DFT results

| compound | symmetry | system | method | remark | result | expt. |
|---|---|---|---|---|---|---|
| ordered Sn0.5Ge0.5 | R-3m, rhombohedral | - | AM05 | - | E_f 0.0 eV/atom | - |
| HfNb2CN2 | C2/m, monoclinic | - | r²SCAN+rVV10 | - | electronic DOS in a window of about ±0.4 eV centered on the Fermi energy 0.351 states/eV per atom | - |
| cubic ZnTe | - | (110)-oriented surface, 17.3 Å film | PBE | - | IP 5.1 eV | ionisation energy 5.76 eV ((110) face) |
| WSi2 | - | (110) thin film, about 9 Å thick | PBE | - | electronic DOS in a window of about ±0.2 eV centered on the Fermi energy 0.485 states/eV per atom | - |
| Pb3C2Ge | P3m1 | (11-20) surface, 6.0 Å film | LDA | - | calculated bandgap 0.2 eV | - |
| YScInN3 | Imm2 | neutral Sc-on-In antisite, 30-atom cell, from the pure elements | LDA | doubtful: it includes the strain energy of another functional's geometry | defect formation enthalpy ΔH_f -4.4 eV | - |
| TaNb3AsP3 | Cm, monoclinic | O atom occupying a P lattice site (site 3 of 3), 1 in 9 | r²SCAN+D3(BJ)-ATM | - | electronic DOS in a window of about ±0.4 eV centered on the Fermi energy 0.236 states/eV per atom | - |
| FeS | P4/nmm | - | PBE+D3(BJ) | - | unit-cell parameter a 3.566 angstrom; unit-cell parameter c 4.863 angstrom | a = 3.674, c = 5.033 Å (tetragonal mackinawite, powder) |
| SnGeSSe | Pmc21, orthorhombic | nanosheet, 1 layer | LDA | doubtful | cleaving energy 0.5 J/m² | - |
| NbW3 | P4/mmm, tetragonal | neutral antisite Nb on the W sublattice (next to 8 W), 32-atom cell, Nb-rich | PET-MAD-S 1.6 (machine-learned potential) | - | defect formation enthalpy ΔH_f 0.0 eV | - |
| 1T-SnS2 | - | nanosheet, 5 layers | r2SCAN | - | EA 5.2 eV | SnS2 (P-3m1): electron affinity 4.24 eV |
| L10 PdPt | P4/mmm, tetragonal | neutral O at an interstitial site, 32-atom cell, Pt-rich | optB86b-vdW | doubtful: it includes the strain energy of another functional's geometry | defect formation enthalpy ΔH_f 1.1 eV | - |
| layered hexagonal AlN | - | (10-10)-oriented surface, 14.3 Å film | PBEsol+D3(BJ) | - | calculated lowest direct bandgap 1.904 eV | AlN (F-43m): smallest direct gap 5.93 eV (film, spectroscopic ellipsometry) |
| Ru2Al3 | I4/mmm, tetragonal | - | PBE | - | electronic DOS in a window of about ±0.4 eV centered on the Fermi energy 0.324 states/eV per atom | - |
| ordered Sc0.6In0.4N | I4/mmm, tetragonal | (110)-oriented surface, 4.5 Å film | PBEsol | - | γ_surf 1.1 J/m² | - |
| GeO2 | I41/amd | (001) surface, 6.8 Å film | RPBE | - | workfunction 6.5 eV | GeO2 (rutile, P42/mnm): work function 5.5 eV |